Relaxed structures from a DFT study of Cr on In's site in InP (F-43m)

They can include metastable forms and reference structures, such as a clean host or a free molecule. Learned potentials proposed many of the starting structures, and made any amorphous part.

A periodic cell (CrIn26P27, charge +1, net moment 2 μB), relaxed in HSE06 with forces of up to 0.15 eV/Å left:
54
Lattice="-8.8286 0 8.8286 0 8.8286 8.8286 -8.8286 8.8286 0" pbc="T T T"
In -2.92 2.928 0.029
In -5.886 5.899 0.021
In -2.943 0.039 2.941
In -0.027 2.932 2.922
In -5.886 2.959 2.945
In -8.813 5.899 2.939
In -2.949 5.897 2.949
P -4.413 4.418 4.415
P -7.359 7.365 4.414
P -10.295 10.298 4.424
In -5.886 0.038 5.885
In -8.805 2.926 5.91
In -2.943 2.958 5.883
In -11.765 5.885 5.893
In -5.882 5.896 5.877
In -0.019 5.901 5.887
In -8.825 8.832 5.895
In -5.886 11.771 5.888
P -7.359 4.426 7.356
P -10.298 7.356 7.356
P -4.418 7.365 7.356
P -13.23 10.297 7.361
P -7.357 10.303 7.359
P -10.293 13.241 7.361
In -5.905 2.932 8.796
In -8.829 5.899 8.829
In -2.942 5.899 8.804
In -11.76 8.83 8.83
In -5.896 8.832 8.826
In -8.829 11.768 8.83
Cr -8.821 17.595 8.835
P -16.314 10.19 10.166
P -10.224 16.281 10.217
P -10.299 4.425 10.301
P -13.239 7.367 10.302
P -7.356 7.357 10.301
P -10.299 10.301 10.301
P -4.425 10.299 10.298
P -13.248 13.232 10.296
P -7.361 13.243 10.296
In -5.892 5.887 11.765
In -14.735 8.832 11.752
In -8.831 8.831 11.762
In -11.769 11.773 11.77
P -10.301 7.367 13.243
P -13.241 10.3 13.243
P -7.361 10.299 13.235
P -16.188 13.232 13.239
P -13.241 16.179 13.244
P -10.294 13.232 13.251
In -11.749 8.833 14.739
P -13.235 13.231 16.192
P -10.162 10.178 16.329
P -16.262 16.281 16.267

A periodic cell (CrIn26P27, charge -1, net moment 4 μB), relaxed in HSE06 with forces of up to 0.17 eV/Å left:
54
Lattice="-8.8286 0 8.8286 0 8.8286 8.8286 -8.8286 8.8286 0" pbc="T T T"
Cr -8.817 8.806 0.01
P -4.415 4.411 4.414
P -7.353 7.356 4.402
P -10.293 10.301 4.399
In -2.953 2.927 5.88
In -5.884 5.901 5.885
In -8.825 8.831 5.873
P -10.307 13.224 7.349
P -7.355 4.419 7.354
P -10.303 7.362 7.355
P -4.395 7.357 7.353
P -13.265 10.298 7.364
P -7.349 10.297 7.353
In -8.829 5.89 8.828
In -11.788 8.83 8.831
In -5.87 8.83 8.825
In -8.829 11.771 8.828
In -11.744 14.728 8.841
In -14.748 11.766 8.861
P -16.253 10.258 10.244
P -10.206 16.206 10.214
P -10.302 4.419 10.304
P -13.263 7.358 10.304
P -7.353 7.361 10.303
P -10.306 10.297 10.305
P -4.392 10.299 10.293
P -13.242 13.249 10.298
P -7.35 13.226 10.307
In -14.75 8.879 11.741
In -17.626 11.771 11.746
In -11.714 17.637 11.717
In -11.777 5.901 11.769
In -8.832 8.831 11.783
In -11.782 11.78 11.782
In -5.879 11.756 11.774
In -14.702 14.726 11.781
In -8.843 14.724 11.752
P -13.239 10.288 13.246
P -16.182 13.249 13.243
P -10.3 13.247 13.247
P -13.241 16.221 13.245
P -10.304 7.355 13.254
P -7.364 10.302 13.259
In -11.731 8.878 14.749
In -14.701 11.78 14.705
In -8.863 11.764 14.745
In -17.647 14.723 14.731
In -11.783 14.723 14.705
In -14.774 17.636 14.766
P -13.239 13.246 16.191
P -10.222 10.245 16.255
P -16.282 16.204 16.269
In -11.733 11.761 17.622
In -14.742 14.728 17.64

A periodic cell (CrIn26P27, charge -2, net moment 5 μB), relaxed in HSE06 with forces of up to 0.13 eV/Å left:
54
Lattice="-8.8286 0 8.8286 0 8.8286 8.8286 -8.8286 8.8286 0" pbc="T T T"
P -4.415 4.428 4.413
P -7.359 7.361 4.393
P -10.306 10.308 4.403
In -2.938 2.956 5.889
In -5.893 5.912 5.889
In -8.831 8.835 5.867
P -7.352 4.405 7.351
P -10.301 7.355 7.356
P -4.395 7.36 7.359
P -13.253 10.308 7.35
P -7.355 10.301 7.355
P -10.299 13.263 7.358
In -8.829 5.872 8.828
In -11.789 8.835 8.826
In -5.868 8.835 8.83
In -8.828 11.792 8.828
Cr -8.822 17.598 8.837
In -14.758 11.735 8.873
In -11.741 14.752 8.881
P -16.274 10.233 10.21
P -10.305 4.405 10.306
P -13.262 7.361 10.298
P -7.354 7.354 10.303
P -10.301 10.302 10.303
P -4.402 10.307 10.308
P -13.247 13.232 10.29
P -7.357 13.265 10.3
P -10.26 16.246 10.256
In -14.766 8.897 11.719
In -17.611 11.735 11.727
In -8.885 14.754 11.738
In -11.747 17.618 11.747
In -11.767 5.912 11.765
In -8.827 8.835 11.789
In -11.787 11.78 11.79
In -5.893 11.784 11.764
In -14.709 14.698 11.778
P -13.24 10.274 13.246
P -16.196 13.232 13.239
P -13.242 16.179 13.244
P -10.298 7.36 13.263
P -7.35 10.307 13.256
P -10.285 13.23 13.251
In -14.696 11.78 14.699
In -11.776 14.695 14.708
In -17.604 14.753 14.747
In -14.739 17.618 14.738
In -11.717 8.895 14.769
In -8.877 11.729 14.763
P -13.234 13.23 16.2
P -16.228 16.247 16.228
P -10.203 10.22 16.285
In -11.723 11.73 17.61
In -14.747 14.753 17.601

A periodic cell (CrIn26P27, charge +3), relaxed in HSE06 with forces of up to 0.12 eV/Å left:
54
Lattice="-8.8286 0 8.8286 0 8.8286 8.8286 -8.8286 8.8286 0" pbc="T T T"
In -5.887 5.896 0.045
In -2.986 2.992 0.081
In -5.886 2.964 2.945
In -8.787 5.896 2.94
In -2.95 0.049 2.953
In -0.067 2.977 2.973
In -2.957 5.884 2.956
In -5.874 8.779 2.954
P -4.411 4.402 4.417
P -7.364 7.361 4.426
P -10.285 10.274 4.43
In -8.749 2.992 5.843
In -5.875 0.05 5.878
In -2.94 2.96 5.885
In -11.763 5.905 5.894
In -5.874 5.884 5.87
In -0.044 5.893 5.886
In -8.818 8.822 5.916
In -2.973 8.767 5.857
In -5.902 11.767 5.898
P -7.37 4.432 7.377
P -10.301 7.36 7.357
P -4.429 7.36 7.37
P -13.226 10.275 7.371
P -7.359 10.3 7.359
P -10.283 13.233 7.374
In -5.855 2.976 8.759
In -8.828 5.93 8.829
In -2.943 5.892 8.783
In -11.74 8.823 8.839
In -5.92 8.826 8.82
In -8.826 11.748 8.831
Cr -8.819 17.611 8.838
P -16.409 10.092 10.067
P -10.149 16.357 10.14
P -10.281 4.432 10.287
P -13.229 7.361 10.293
P -7.354 7.359 10.303
P -10.298 10.3 10.298
P -4.43 10.273 10.291
P -13.241 13.246 10.31
P -7.369 13.235 10.288
In -8.837 8.825 11.737
In -5.894 5.901 11.763
In -11.759 11.767 11.754
P -10.288 7.361 13.23
P -13.245 10.326 13.241
P -7.366 10.273 13.228
P -16.175 13.246 13.246
P -10.316 13.247 13.239
P -13.243 16.181 13.243
P -13.246 13.248 16.17
P -16.34 16.357 16.343
P -10.051 10.064 16.446

A periodic cell (CrIn26P27, charge -3, net moment 2 μB), relaxed in HSE06:
54
Lattice="-8.8286 0 8.8286 0 8.8286 8.8286 -8.8286 8.8286 0" pbc="T T T"
P -4.412 4.409 4.411
P -7.359 7.353 4.383
P -10.293 10.293 4.364
In -5.884 5.91 5.878
In -8.829 8.839 5.858
In -11.808 11.701 5.857
In -8.838 14.702 5.938
P -10.315 7.379 7.346
P -10.33 13.167 7.33
P -7.361 4.434 7.356
P -4.378 7.345 7.356
P -13.304 10.286 7.364
P -7.349 10.285 7.355
Cr -8.823 0.06 8.834
In -8.836 5.919 8.826
In -11.805 8.838 8.829
In -5.847 8.842 8.83
In -8.821 11.76 8.833
In -11.709 14.708 8.826
In -5.949 14.704 8.825
In -5.893 2.971 8.866
P -10.059 16.158 10.067
P -10.305 4.43 10.298
P -13.286 7.353 10.293
P -7.344 7.374 10.307
P -16.23 10.314 10.262
P -10.306 10.289 10.302
P -4.346 10.276 10.305
P -7.322 13.167 10.334
P -13.227 13.283 10.315
In -11.613 17.508 11.641
In -14.747 8.883 11.742
In -8.82 14.699 11.721
In -11.783 5.914 11.765
In -8.831 8.839 11.798
In -5.851 11.692 11.802
In -17.621 11.802 11.77
In -11.77 11.78 11.784
In -14.672 14.77 11.815
P -13.242 10.298 13.246
P -10.314 13.286 13.233
P -13.244 16.314 13.244
P -10.303 7.346 13.272
P -7.362 10.279 13.296
P -16.167 13.282 13.258
In -11.733 8.885 14.749
In -14.702 11.781 14.718
In -8.869 11.791 14.711
In -11.813 14.767 14.673
In -14.86 17.512 14.857
P -10.245 10.299 16.229
P -13.251 13.285 16.176
P -16.43 16.163 16.411
In -11.767 11.784 17.614

A periodic cell (CrIn26P27, charge +3, net moment 2 μB), relaxed in HSE06:
54
Lattice="-8.8286 0 8.8286 0 8.8286 8.8286 -8.8286 8.8286 0" pbc="T T T"
In -2.919 2.932 0.026
In -5.889 5.903 0.014
In -2.94 0.019 2.938
In -0.024 2.933 2.923
In -5.882 2.965 2.948
In -8.819 5.904 2.937
P -4.413 4.424 4.415
P -7.361 7.355 4.41
P -10.306 10.293 4.417
In -5.889 0.019 5.89
In -8.806 2.931 5.91
In -2.947 2.962 5.88
In -11.771 5.891 5.884
In -5.888 5.91 5.884
In -0.015 5.9 5.89
In -8.836 8.853 5.884
P -7.358 4.419 7.357
P -10.303 7.34 7.354
P -4.413 7.357 7.359
P -13.237 10.293 7.35
P -7.36 10.283 7.359
P -10.298 13.233 7.357
In -5.904 2.934 8.8
In -8.828 5.91 8.83
In -2.942 5.899 8.809
In -11.77 8.853 8.821
In -5.887 8.853 8.836
In -8.829 11.794 8.828
Cr -8.821 17.606 8.836
P -16.298 10.202 10.182
P -10.224 16.267 10.214
P -10.298 4.419 10.301
P -7.351 7.342 10.305
P -13.244 7.354 10.299
P -10.296 10.283 10.299
P -4.419 10.295 10.307
P -13.247 13.22 10.292
P -7.359 13.234 10.301
In -14.736 8.851 11.747
In -11.769 5.91 11.772
In -5.886 5.888 11.773
In -8.82 8.852 11.772
In -11.77 11.79 11.771
P -10.295 7.357 13.248
P -13.241 10.283 13.246
P -7.351 10.294 13.242
P -16.193 13.22 13.238
P -13.242 16.175 13.243
P -10.29 13.217 13.25
In -11.745 8.848 14.742
In -14.715 11.791 14.715
P -13.235 13.218 16.196
P -10.178 10.19 16.312
P -16.266 16.267 16.268

A periodic cell (CrIn26P27, charge -3, net moment 4 μB), relaxed in HSE06:
54
Lattice="-8.8286 0 8.8286 0 8.8286 8.8286 -8.8286 8.8286 0" pbc="T T T"
P -4.416 4.424 4.409
P -7.36 7.361 4.386
P -10.296 10.314 4.403
In -2.939 2.957 5.89
In -5.902 5.907 5.882
In -8.818 8.831 5.875
P -7.354 4.394 7.347
P -4.396 7.349 7.354
P -10.299 7.358 7.355
P -13.252 10.313 7.364
P -7.358 10.308 7.353
P -10.297 13.261 7.36
In -8.833 5.867 8.822
In -11.778 8.829 8.839
In -5.878 8.831 8.818
In -8.818 11.784 8.839
Cr -8.825 17.624 8.831
In -14.755 11.747 8.883
In -11.739 14.754 8.882
P -16.258 10.244 10.226
P -10.308 4.394 10.302
P -7.357 7.348 10.3
P -13.268 7.362 10.299
P -10.302 10.306 10.3
P -4.407 10.301 10.3
P -13.235 13.235 10.299
P -7.356 13.273 10.3
P -10.264 16.248 10.261
In -14.756 8.89 11.728
In -17.603 11.747 11.731
In -8.88 14.754 11.74
In -11.748 17.625 11.749
In -11.769 5.909 11.757
In -8.836 8.832 11.782
In -11.775 11.764 11.8
In -5.899 11.781 11.76
In -14.71 14.699 11.777
P -13.243 10.275 13.243
P -10.29 13.242 13.244
P -13.239 16.18 13.245
P -10.299 7.351 13.264
P -7.356 10.3 13.256
P -16.19 13.237 13.251
In -14.689 11.765 14.708
In -11.767 14.695 14.72
In -14.733 17.624 14.741
In -11.73 8.887 14.756
In -8.889 11.733 14.751
In -17.603 14.756 14.752
P -13.243 13.238 16.196
P -16.218 16.245 16.226
P -10.226 10.227 16.263
In -11.736 11.733 17.599
In -14.739 14.752 17.609

A periodic cell (CrIn26P27, charge +1, net moment 2 μB), relaxed in DD-RSH-CAM:
54
Lattice="-8.8286 0 8.8286 0 8.8286 8.8286 -8.8286 8.8286 0" pbc="T T T"
In -2.911 2.918 0.022
In -0.023 2.925 2.913
In -5.898 2.976 2.935
In -2.962 0.048 2.957
In -8.831 5.9 2.955
In -2.95 5.9 2.951
P -4.414 4.413 4.415
P -7.358 7.369 4.412
P -10.3 10.301 4.428
In -5.869 0.049 5.868
In -8.813 2.916 5.921
In -2.932 2.974 5.891
In -11.763 5.887 5.894
In -5.883 5.9 5.873
In -8.829 8.83 5.895
In -5.887 11.776 5.889
P -7.356 4.425 7.354
P -10.3 7.356 7.359
P -4.423 7.367 7.355
P -13.223 10.303 7.355
P -7.357 10.301 7.357
P -10.287 13.261 7.371
In -5.912 2.925 8.801
In -14.702 5.898 8.832
In -8.828 5.896 8.829
In -2.955 5.904 8.817
In -11.762 8.832 8.83
In -5.897 8.831 8.83
In -8.826 11.773 8.828
Cr -8.82 17.554 8.836
P -16.288 10.203 10.192
P -10.302 4.426 10.302
P -13.238 7.365 10.299
P -7.357 7.355 10.302
P -10.297 10.304 10.299
P -4.433 10.304 10.303
P -13.258 13.224 10.294
P -7.371 13.265 10.289
P -10.288 16.247 10.283
In -14.731 8.848 11.75
In -5.893 5.888 11.762
In -8.828 8.832 11.762
In -11.77 11.773 11.771
P -10.297 7.367 13.241
P -13.24 10.302 13.25
P -7.356 10.303 13.229
P -16.19 13.225 13.226
P -13.242 16.175 13.244
P -10.296 13.219 13.263
In -8.834 5.902 14.705
In -11.744 8.845 14.743
P -13.22 13.221 16.192
P -16.196 16.246 16.202
P -10.186 10.19 16.307

A periodic cell (CrIn26P27, net moment 3 μB), relaxed in DD-RSH-CAM with forces of up to 0.17 eV/Å left:
54
Lattice="-8.8286 0 8.8286 0 8.8286 8.8286 -8.8286 8.8286 0" pbc="T T T"
In -2.922 0.023 2.923
In -5.888 2.951 2.939
In -8.827 5.926 2.926
In -2.93 5.863 2.934
In -5.859 8.822 2.97
P -4.412 4.406 4.416
P -7.346 7.349 4.433
P -10.291 10.298 4.425
In -5.908 0.023 5.906
In -2.938 2.951 5.891
In -5.894 5.863 5.898
In -8.823 8.826 5.895
P -4.426 7.354 7.349
P -7.366 4.378 7.364
P -10.296 7.346 7.362
P -13.234 10.297 7.366
P -7.356 10.307 7.359
P -10.296 13.253 7.359
Cr -8.83 0.059 8.829
In -14.733 5.928 8.833
In -8.828 5.87 8.829
In -2.919 5.931 8.824
In -11.763 8.826 8.834
In -5.892 8.828 8.825
In -14.736 11.733 8.847
In -8.827 11.784 8.831
P -10.206 16.285 10.217
P -10.291 4.377 10.292
P -13.225 7.35 10.312
P -7.359 7.347 10.297
P -16.21 10.163 10.279
P -10.299 10.306 10.3
P -4.419 10.3 10.293
P -13.239 13.252 10.285
P -7.356 13.253 10.302
In -8.832 8.827 11.763
In -17.636 11.735 11.754
In -11.77 11.791 11.765
In -14.713 14.713 11.772
P -10.307 7.353 13.23
P -13.244 10.326 13.242
P -7.364 10.3 13.236
P -16.198 13.252 13.248
P -10.293 13.255 13.236
P -13.243 16.197 13.243
In -8.83 5.931 14.736
In -11.795 8.83 14.688
In -8.856 11.742 14.725
In -14.718 11.791 14.718
In -11.775 14.716 14.713
P -10.277 10.181 16.204
P -13.249 13.254 16.198
P -16.269 16.286 16.28
In -11.755 11.739 17.631

A periodic cell (CrIn26P27, charge -1, net moment 4 μB), relaxed in DD-RSH-CAM with forces of up to 0.22 eV/Å left:
54
Lattice="-8.8286 0 8.8286 0 8.8286 8.8286 -8.8286 8.8286 0" pbc="T T T"
P -4.415 4.41 4.414
P -7.353 7.355 4.401
P -10.294 10.301 4.4
In -2.953 2.926 5.88
In -5.883 5.901 5.884
In -8.825 8.831 5.873
P -10.308 13.224 7.348
P -7.354 4.42 7.353
P -10.303 7.363 7.355
P -4.396 7.357 7.353
P -13.264 10.298 7.363
P -7.35 10.297 7.354
In -8.829 5.891 8.828
In -11.788 8.83 8.831
In -5.869 8.83 8.826
In -8.829 11.772 8.828
In -11.748 14.725 8.843
Cr -8.817 17.631 8.839
In -14.743 11.769 8.859
P -10.224 16.196 10.231
P -10.303 4.421 10.305
P -13.263 7.358 10.304
P -7.353 7.362 10.303
P -16.242 10.274 10.254
P -10.306 10.296 10.304
P -4.393 10.299 10.295
P -13.243 13.249 10.3
P -7.349 13.227 10.308
In -14.746 8.878 11.744
In -11.72 17.634 11.723
In -11.778 5.901 11.77
In -8.832 8.831 11.784
In -17.628 11.774 11.752
In -11.781 11.78 11.78
In -5.879 11.756 11.774
In -14.701 14.727 11.781
In -8.845 14.72 11.756
P -13.238 10.289 13.246
P -16.18 13.249 13.243
P -10.302 13.247 13.247
P -13.241 16.219 13.244
P -10.305 7.354 13.254
P -7.362 10.302 13.258
In -11.734 8.876 14.746
In -14.702 11.779 14.706
In -8.86 11.768 14.74
In -17.645 14.72 14.728
In -11.783 14.725 14.705
In -14.768 17.633 14.76
P -10.233 10.26 16.245
P -13.238 13.246 16.189
P -16.264 16.194 16.251
In -11.739 11.764 17.625
In -14.738 14.724 17.638

A periodic cell (CrIn26P27, charge -2, net moment 5 μB), relaxed in DD-RSH-CAM with forces of up to 0.15 eV/Å left:
54
Lattice="-8.8286 0 8.8286 0 8.8286 8.8286 -8.8286 8.8286 0" pbc="T T T"
In -5.894 2.956 2.936
P -4.415 4.429 4.413
P -7.358 7.362 4.391
P -10.307 10.309 4.402
In -2.938 2.957 5.889
In -5.893 5.913 5.888
In -8.83 8.835 5.866
P -7.35 4.405 7.35
P -13.253 10.309 7.35
P -10.301 7.355 7.356
P -4.394 7.36 7.358
P -7.355 10.301 7.356
P -10.299 13.265 7.358
In -8.829 5.871 8.828
In -11.79 8.835 8.827
In -5.867 8.835 8.83
In -8.828 11.793 8.829
Cr -8.821 17.596 8.838
In -14.757 11.737 8.873
In -11.744 14.749 8.883
P -16.27 10.24 10.214
P -10.306 4.405 10.308
P -13.264 7.361 10.299
P -7.355 7.355 10.302
P -10.301 10.302 10.302
P -4.402 10.309 10.308
P -13.248 13.23 10.291
P -7.357 13.268 10.3
P -10.269 16.24 10.264
In -14.765 8.899 11.719
In -17.61 11.737 11.728
In -8.887 14.752 11.74
In -11.75 17.618 11.75
In -11.767 5.913 11.765
In -8.827 8.834 11.79
In -11.787 11.778 11.791
In -14.709 14.697 11.777
P -13.24 10.272 13.246
P -16.195 13.231 13.239
P -13.241 16.177 13.244
P -10.299 7.36 13.265
P -7.349 10.308 13.256
P -10.285 13.229 13.252
In -14.695 11.779 14.699
In -11.775 14.694 14.709
In -17.602 14.751 14.744
In -14.736 17.618 14.735
In -11.717 8.897 14.769
In -8.877 11.73 14.762
P -13.233 13.229 16.201
P -16.22 16.241 16.22
P -10.206 10.226 16.281
In -11.724 11.731 17.61
In -14.744 14.751 17.599

A periodic cell (CrIn26P27, charge +3), relaxed in DD-RSH-CAM with forces of up to 0.19 eV/Å left:
54
Lattice="-8.8286 0 8.8286 0 8.8286 8.8286 -8.8286 8.8286 0" pbc="T T T"
In -2.908 2.92 0.021
In -5.894 5.911 0.018
In -2.935 0.012 2.931
In -0.023 2.921 2.913
In -5.876 2.965 2.944
In -8.825 5.915 2.925
P -4.411 4.423 4.413
P -7.363 7.352 4.411
P -10.302 10.288 4.416
In -5.89 0.028 5.89
In -8.811 2.931 5.918
In -2.943 2.961 5.875
In -11.777 5.889 5.887
In -5.885 5.908 5.883
In -0.019 5.907 5.894
In -8.836 8.847 5.886
P -7.359 4.425 7.358
P -10.306 7.337 7.355
P -4.413 7.356 7.361
P -13.236 10.297 7.354
P -7.361 10.277 7.361
P -10.297 13.232 7.359
In -5.912 2.934 8.804
In -8.83 5.911 8.832
In -2.931 5.91 8.816
In -5.888 8.847 8.837
In -11.768 8.855 8.821
In -8.827 11.791 8.826
Cr -8.809 17.598 8.829
P -16.33 10.161 10.138
P -10.192 16.31 10.181
P -10.298 4.417 10.3
P -7.353 7.339 10.308
P -13.242 7.359 10.298
P -10.297 10.286 10.3
P -4.418 10.291 10.303
P -13.246 13.225 10.293
P -7.36 13.232 10.299
In -14.746 8.85 11.743
In -11.771 5.909 11.773
In -8.82 8.855 11.771
In -11.774 11.794 11.774
In -14.716 14.715 11.778
P -10.295 7.361 13.244
P -13.242 10.282 13.246
P -7.354 10.3 13.241
P -16.2 13.217 13.241
P -10.292 13.224 13.248
P -13.245 16.176 13.246
In -14.719 11.79 14.717
In -11.739 8.849 14.753
P -13.241 13.214 16.203
P -10.13 10.148 16.347
P -16.297 16.308 16.298

A periodic cell (CrIn26P27, charge -3, net moment 2 μB), relaxed in DD-RSH-CAM:
54
Lattice="-8.8286 0 8.8286 0 8.8286 8.8286 -8.8286 8.8286 0" pbc="T T T"
P -4.413 4.408 4.412
P -7.358 7.354 4.381
P -10.289 10.293 4.359
In -5.883 5.909 5.878
In -8.829 8.839 5.857
In -11.813 11.692 5.852
In -8.846 14.696 5.933
P -10.315 7.381 7.347
P -10.336 13.159 7.326
P -7.359 4.436 7.355
P -4.377 7.345 7.354
P -13.312 10.285 7.365
P -7.347 10.287 7.356
Cr -8.824 0.071 8.833
In -8.835 5.918 8.826
In -11.808 8.839 8.829
In -5.843 8.84 8.832
In -8.821 11.762 8.834
In -11.713 14.703 8.821
In -5.946 14.696 8.83
In -5.891 2.979 8.865
P -10.08 16.141 10.09
P -10.307 4.432 10.298
P -13.289 7.353 10.294
P -7.345 7.375 10.306
P -16.212 10.333 10.281
P -10.307 10.29 10.303
P -4.336 10.272 10.303
P -7.313 13.156 10.341
P -13.226 13.286 10.313
In -11.612 17.504 11.648
In -14.743 8.883 11.747
In -8.815 14.69 11.724
In -8.795 2.984 11.773
In -11.784 5.912 11.766
In -8.829 8.837 11.801
In -5.841 11.677 11.809
In -11.77 11.783 11.78
In -14.672 14.773 11.813
P -13.243 10.302 13.246
P -10.314 13.289 13.231
P -13.245 16.317 13.242
P -10.307 7.346 13.272
P -7.364 10.277 13.303
P -16.168 13.286 13.26
In -11.739 8.882 14.743
In -14.705 11.785 14.719
In -8.866 11.799 14.708
In -11.814 14.771 14.671
In -14.856 17.507 14.853
P -10.266 10.32 16.208
P -13.252 13.288 16.177
P -16.408 16.144 16.387
In -11.769 11.791 17.616

A periodic cell (CrIn26P27, charge +3, net moment 2 μB), relaxed in DD-RSH-CAM:
54
Lattice="-8.8286 0 8.8286 0 8.8286 8.8286 -8.8286 8.8286 0" pbc="T T T"
In -2.912 2.929 0.016
In -5.879 5.896 0.015
In -2.947 0.026 2.943
In -0.022 2.935 2.921
In -5.884 2.968 2.947
In -8.821 5.898 2.945
P -4.413 4.425 4.415
P -7.359 7.36 4.404
P -10.304 10.295 4.416
In -5.884 0.026 5.883
In -8.817 2.927 5.917
In -2.946 2.962 5.88
In -11.769 5.887 5.886
In -5.889 5.915 5.881
In -0.019 5.894 5.88
In -8.836 8.85 5.884
P -7.358 4.421 7.353
P -10.304 7.339 7.354
P -4.412 7.362 7.354
P -13.237 10.295 7.352
P -7.36 10.283 7.36
P -10.298 13.235 7.357
In -5.905 2.938 8.8
In -8.827 5.907 8.83
In -2.953 5.893 8.802
In -11.77 8.85 8.822
In -5.886 8.851 8.837
In -8.828 11.793 8.828
Cr -8.815 17.588 8.842
P -16.281 10.223 10.198
P -10.256 16.233 10.243
P -10.302 4.42 10.301
P -7.351 7.341 10.305
P -13.248 7.359 10.302
P -10.296 10.283 10.299
P -4.418 10.299 10.305
P -13.249 13.22 10.293
P -7.36 13.238 10.301
In -14.736 8.868 11.747
In -11.77 5.915 11.772
In -5.888 5.885 11.771
In -8.82 8.85 11.773
In -11.768 11.789 11.771
P -13.239 10.287 13.248
P -7.354 10.298 13.242
P -16.193 13.219 13.237
P -13.242 16.173 13.243
P -10.299 7.363 13.25
P -10.29 13.215 13.254
In -11.738 8.868 14.749
In -14.715 11.789 14.716
P -13.233 13.216 16.197
P -16.236 16.234 16.237
P -10.185 10.199 16.306

A periodic cell (CrIn26P27, charge -3, net moment 4 μB), relaxed in DD-RSH-CAM:
54
Lattice="-8.8286 0 8.8286 0 8.8286 8.8286 -8.8286 8.8286 0" pbc="T T T"
P -4.417 4.424 4.41
P -7.36 7.362 4.384
P -10.297 10.314 4.401
In -2.938 2.959 5.89
In -5.901 5.908 5.881
In -8.82 8.832 5.872
P -7.353 4.395 7.344
P -4.396 7.35 7.353
P -10.298 7.358 7.356
P -13.252 10.314 7.363
P -7.357 10.307 7.354
P -10.297 13.264 7.361
In -8.832 5.864 8.824
In -11.78 8.83 8.837
In -5.876 8.829 8.82
In -8.819 11.786 8.838
Cr -8.825 17.621 8.833
In -14.755 11.749 8.88
In -11.744 14.752 8.882
P -16.253 10.252 10.23
P -10.31 4.395 10.304
P -7.357 7.348 10.3
P -13.268 7.362 10.3
P -10.301 10.306 10.302
P -4.407 10.303 10.3
P -13.237 13.233 10.297
P -7.355 13.275 10.3
P -10.275 16.239 10.271
In -14.758 8.894 11.726
In -17.603 11.748 11.73
In -8.884 14.752 11.741
In -11.769 5.909 11.76
In -8.834 8.829 11.785
In -11.778 11.765 11.798
In -5.899 11.781 11.761
In -14.711 14.698 11.776
In -11.752 17.626 11.751
P -13.242 10.271 13.244
P -16.192 13.235 13.25
P -10.288 13.238 13.246
P -13.24 16.18 13.245
P -10.3 7.351 13.267
P -7.355 10.301 13.257
In -14.69 11.766 14.705
In -11.768 14.695 14.719
In -17.601 14.754 14.749
In -14.731 17.624 14.738
In -11.729 8.888 14.758
In -8.887 11.732 14.753
P -13.24 13.235 16.198
P -16.209 16.238 16.217
P -10.229 10.233 16.26
In -11.734 11.733 17.602
In -14.736 14.75 17.606

A periodic cell (CrIn26P27, net moment 3 μB), relaxed in HSE06 with forces of up to 0.24 eV/Å left:
54
Lattice="-8.8286 0 8.8286 0 8.8286 8.8286 -8.8286 8.8286 0" pbc="T T T"
In -2.918 0.019 2.921
In -8.827 5.921 2.932
In -2.941 5.859 2.921
In -5.857 8.831 2.976
P -4.423 4.41 4.412
P -7.347 7.356 4.431
P -10.295 10.297 4.422
In -5.912 0.022 5.899
In -2.947 2.957 5.883
In -11.77 5.884 5.886
In -5.904 5.866 5.899
In -8.828 8.829 5.894
P -4.423 7.35 7.343
P -7.37 4.377 7.375
P -10.303 7.354 7.362
P -13.241 10.302 7.355
P -7.349 10.299 7.358
P -10.297 13.251 7.359
Cr -8.828 0.051 8.834
In -14.737 5.926 8.825
In -8.83 5.884 8.828
In -2.917 5.932 8.823
In -11.781 8.829 8.829
In -5.883 8.826 8.824
In -8.833 11.772 8.824
In -14.736 11.736 8.854
P -10.203 16.279 10.219
P -10.282 4.375 10.285
P -7.35 7.349 10.299
P -13.236 7.35 10.31
P -16.192 10.165 10.292
P -10.305 10.296 10.296
P -4.416 10.296 10.298
P -13.231 13.25 10.287
P -7.366 13.253 10.289
In -8.835 8.824 11.76
In -17.633 11.737 11.755
In -11.767 11.784 11.77
In -5.893 11.786 11.756
In -14.706 14.718 11.772
P -10.316 7.347 13.219
P -13.232 10.317 13.249
P -7.359 10.297 13.225
P -10.288 13.245 13.242
P -13.237 16.198 13.248
P -16.191 13.252 13.252
In -8.839 5.93 14.728
In -11.784 8.83 14.692
In -8.846 11.733 14.728
In -14.709 11.783 14.718
P -10.266 10.166 16.202
P -13.24 13.246 16.199
P -16.277 16.289 16.271
In -11.744 11.727 17.635

A periodic cell (CrIn26P27, charge +1, atomic moments summing to 2 μB), relaxed in r2SCAN+rVV10:
54
Lattice="-8.8286 0 8.8286 0 8.8286 8.8286 -8.8286 8.8286 0" pbc="T T T"
In -2.917 2.925 0.027
In -5.892 5.901 0.013
In -2.943 0.033 2.941
In -0.025 2.93 2.919
In -5.886 2.961 2.945
In -8.819 5.904 2.939
In -2.949 5.898 2.951
P -4.415 4.419 4.415
P -7.358 7.369 4.413
P -10.294 10.295 4.422
In -5.887 0.035 5.887
In -8.806 2.924 5.912
In -2.943 2.96 5.88
In -11.763 5.886 5.892
In -5.883 5.899 5.876
In -0.014 5.903 5.893
In -8.829 8.831 5.898
In -5.889 11.775 5.891
P -7.355 4.423 7.357
P -10.301 7.355 7.361
P -4.42 7.368 7.358
P -13.229 10.298 7.36
P -7.356 10.299 7.356
P -10.295 13.239 7.364
In -5.908 2.926 8.801
In -8.827 5.898 8.827
In -2.939 5.906 8.809
In -11.76 8.834 8.831
In -5.899 8.832 8.83
In -8.825 11.769 8.827
Cr -8.823 17.594 8.835
P -16.324 10.181 10.16
P -10.215 16.293 10.21
P -10.299 4.428 10.301
P -13.239 7.363 10.297
P -7.358 7.354 10.302
P -10.298 10.304 10.299
P -4.425 10.298 10.298
P -13.246 13.23 10.293
P -7.362 13.243 10.298
In -14.733 8.835 11.746
In -5.891 5.886 11.763
In -8.829 8.835 11.759
In -11.771 11.769 11.77
P -10.293 7.365 13.242
P -13.243 10.3 13.25
P -7.36 10.298 13.236
P -16.19 13.233 13.237
P -13.242 16.175 13.245
P -10.295 13.227 13.251
In -11.745 8.831 14.739
P -13.231 13.231 16.192
P -10.156 10.172 16.334
P -16.272 16.293 16.274
